DFT results

| Crystal | Space group | Case | Method | Remark | Result | expt. |
|---|---|---|---|---|---|---|
| ZrTaInC | No. 187 | - | rev-vdW-DF2 | - | density of states within about 0.2 eV of the Fermi energy 0.358 states/eV per atom | - |
| antiperovskite La₃AlC | - | shear strain of +2.4% between the [110] and [001] directions | DFT-PBEsol | - | density of states within about 0.2 eV of the Fermi energy 0.793 states/eV per atom; energy difference ΔE with respect to the unstrained lattice 1.609 meV atom⁻¹; shearing stress (τ) 0.810 GPa | - |
| L10 TiGa | - | uniaxial strain ε = -2.4% along [001] | DFT-PBEsol | - | density of states within about 0.2 eV of the Fermi energy 0.720 states/eV per atom; average vF 4.220 10⁵ m/s; energy difference ΔE with respect to the unstrained lattice 3.767 meV atom⁻¹; σ (uniaxial, tension positive) -2.881 GPa | - |
| NaCrWS₄ | No. 10 | - | DFT (r2SCAN) | - | density of states within about 0.2 eV of the Fermi energy 0.246 states/eV per atom; spin polarization near the Fermi level -63.11 %; largest atomic spin magnetic moment 2.679 μB | - |
| TaVN₂ | No. 44 | keeping the TaNbN₂ lattice | DFT-PBEsol | - | density of states within about 0.2 eV of the Fermi energy 0.097 states/eV per atom | - |
| L12 Fe₃Ge | - | - | DFT-PBE | - | density of states within about 0.2 eV of the Fermi energy 0.738 states/eV per atom; average vF 2.552 10⁵ m/s; spin polarization near the Fermi level -54.15 %; largest atomic spin magnetic moment 2.176 μB | ordered moment = 2.2 μB (for Fe, magnetization and Mossbauer spectroscopy) |
| WRu | No. 123 | - | DFT (r2SCAN) | - | density of states within about 0.2 eV of the Fermi energy 0.932 states/eV per atom; average vF 6.266 10⁵ m/s | - |
| TiMo | No. 65 | ε_biax = -1% in the (001) plane | SCAN | - | density of states within about 0.2 eV of the Fermi energy 1.196 states/eV per atom; average vF 4.425 10⁵ m/s | - |
| W₂CoNi | No. 123 | - | DFT-PBE | not the ground state | density of states within about 0.2 eV of the Fermi energy 1.184 states/eV per atom; spin polarization near the Fermi level 1.03 %; largest atomic spin magnetic moment 0.501 μB | - |
| C16 Zr₂Fe | - | uniaxial strain ε = +1.5% along [100] | SCAN | - | density of states within about 0.2 eV of the Fermi energy 0.855 states/eV per atom | - |
| NiPdGe | No. 129 | - | DFT (LDA) | doubtful | density of states within about 0.2 eV of the Fermi energy 0.154 states/eV per atom | - |
| Pt3S2Se4 | Cm | - | GFN1-xTB (tight binding) | doubtful: it relaxed to a cell whose proportions differ from the given one's by over 8% | density of states within about 0.2 eV of the Fermi energy 0.076 states/eV per atom | - |
| WC-type molybdenum phosphide | - | - | DFT (r2SCAN) | - | density of states within about 0.2 eV of the Fermi energy 0.380 states/eV per atom; average vF 6.287 10⁵ m/s | - |
| TaNb₂WC₄ | No. 25 | - | PW91 | - | density of states within about 0.2 eV of the Fermi energy 0.627 states/eV per atom | - |
| SnReS₂Se₂ | No. 156 | ε_biax = +1% in the (0001) plane | DFT (r2SCAN) | - | density of states within about 0.2 eV of the Fermi energy 0.353 states/eV per atom | - |
| VMoO5 | I4mm | - | DFT-PBEsol | - | density of states within about 0.2 eV of the Fermi energy 0.290 states/eV per atom | - |
| Mn₆ZnSnC₂ | No. 123 | uniaxial strain ε = +1.2% along [100] | DFT-PBEsol | - | density of states within about 0.2 eV of the Fermi energy 0.801 states/eV per atom; spin polarization near the Fermi level -36.89 %; largest atomic spin magnetic moment 1.660 μB; energy difference ΔE with respect to the unstrained lattice 1.931 meV atom⁻¹; σ (uniaxial, tension positive) 4.483 GPa | - |
| TiNb₂CN₂ | No. 107 | - | TPSS | - | density of states within about 0.2 eV of the Fermi energy 0.407 states/eV per atom | - |
| Li₄BaMgSi₂ | No. 25 | -3.6% biaxial strain parallel to (100), zero out-of-plane strain | DFT (r2SCAN) | doubtful | density of states within about 0.2 eV of the Fermi energy 0.103 states/eV per atom | - |
| Cd₃B₂Pb₃C₂ | No. 187 | - | PW91 | - | density of states within about 0.2 eV of the Fermi energy 0.430 states/eV per atom | - |
| Ru₅Ir | No. 155 | uniaxial strain ε = -2% along [112̄0] | vdW-DF-C09 | - | density of states within about 0.2 eV of the Fermi energy 0.825 states/eV per atom; energy difference ΔE with respect to the unstrained lattice 9.090 meV atom⁻¹; σ (uniaxial, tension positive) -11.19 GPa | - |
| AlCu | No. 59 | ε_biax = +3.6% in the (010) plane | PBE+D3(BJ) | - | density of states within about 0.2 eV of the Fermi energy 0.277 states/eV per atom; average vF 8.328 10⁵ m/s; average in-plane normal stress (+ tensile, − compressive) 3.628 GPa | - |
| VPtSi | No. 216 | - | DFT (r2SCAN) | - | density of states within about 0.2 eV of the Fermi energy 0.648 states/eV per atom; average vF 1.897 10⁵ m/s; spin polarization near the Fermi level 100 %; largest atomic spin magnetic moment 1.128 μB | - |
| PtGeNi2Si4 | Pm | on the lattice of PtPdNi2Si4 | DFT-PBEsol | - | density of states within about 0.2 eV of the Fermi energy 0.443 states/eV per atom | - |
| PbGeSe₂Te | - | sheet | LDA (VWN) | - | density of states within about 0.2 eV of the Fermi energy 0.771 states/eV per atom | - |
| W₂CTa | No. 166 | - | DFT (r2SCAN) | - | density of states within about 0.2 eV of the Fermi energy 0.533 states/eV per atom; average vF 4.236 10⁵ m/s | - |
| TaP | P-6m2 | - | DFT (r2SCAN) | - | density of states within about 0.2 eV of the Fermi energy 0.142 states/eV per atom; Voigt–Reuss–Hill shear modulus 132.2 GPa; Hill-averaged Young's modulus 328.1 GPa; C11 307.9 GPa; C12 122.7 GPa; C13 159.3 GPa | - |
| Ni₂B (dinickel boride) | No. 140 | ε_biax = +1% in the (110) plane | DFT-PBE | - | density of states within about 0.2 eV of the Fermi energy 0.628 states/eV per atom; energy difference ΔE with respect to the unstrained lattice 2.290 meV atom⁻¹; average in-plane normal stress (+ tensile, − compressive) 4.163 GPa | - |
| TiVSi4 | Amm2 | -1.2% biaxial strain in the (010) plane | DFT-PBEsol | doubtful: the k-mesh, or the interpolation on it, may be too coarse | density of states within about 0.2 eV of the Fermi energy 0.512 states/eV per atom | - |
| FePt5 | P-3m1 | - | WC | - | density of states within about 0.2 eV of the Fermi energy 1.258 states/eV per atom; spin polarization near the Fermi level -0.46 %; largest atomic spin magnetic moment 2.970 μB | - |
| theta-dinickel silicide | - | - | DFT (LDA) | - | density of states within about 0.2 eV of the Fermi energy 0.534 states/eV per atom | - |
| NbRh3 | Pm-3m | - | DFT-PBE | - | density of states within about 0.2 eV of the Fermi energy 0.606 states/eV per atom; average vF 5.033 10⁵ m/s | - |